DFT results

B2 HfRh was studied in HSE06, where its net magnetic moment equals 0.00 μB per atom. Eu2O12W3 (space group No. 15) was studied in HSE06+D3 (remark: D3 may have made this false), where its net magnetic moment equals 0.71 μB per atom. LiO4Ti2 spinel was studied in SCAN, where its net magnetic moment equals 0.09 μB per atom. calcite-type CMnO3 was studied in BLYP (remark: in its own antiferromagnetic order), where its net magnetic moment equals 0.00 μB per atom. chalcopyrite CuFeS2 was studied in r²SCAN+rVV10 (remark: in its own antiferromagnetic order), where its net magnetic moment equals 0.00 μB per atom. Within BLYP, spinel Cr2HgSe4 is found to have a net magnetic moment of 0.86 μB per atom. Experimentally, it has a saturation moment per atom of 0.8 μB (spinel). β-FeO4S was studied in revPBE+D3 (remark: D3 may have made this false; in its own antiferromagnetic order), where its net magnetic moment equals 0.00 μB per atom. CrB (space group Cmcm) was studied in RPBE, where its net magnetic moment equals 0.00 μB per atom. Within r²SCANh, BaMn2P2 (space group No. 139) (remark: in its own antiferromagnetic order) is found to have a net magnetic moment of 0.00 μB per atom. Within LAK, layered LiO2V (space group No. 166) (remark: in its own antiferromagnetic order) is found to have a net magnetic moment of 0.00 μB per atom. Within r²SCANh, heazlewoodite (Ni3S2) is found to have a net magnetic moment of 0.00 μB per atom. Heusler MnNi2Sn (space group No. 225) was studied in r²SCAN, where its net magnetic moment equals 1.10 μB per atom. Measurements on it find a saturation moment per atom of 1.002 μB (low-temperature magnetization).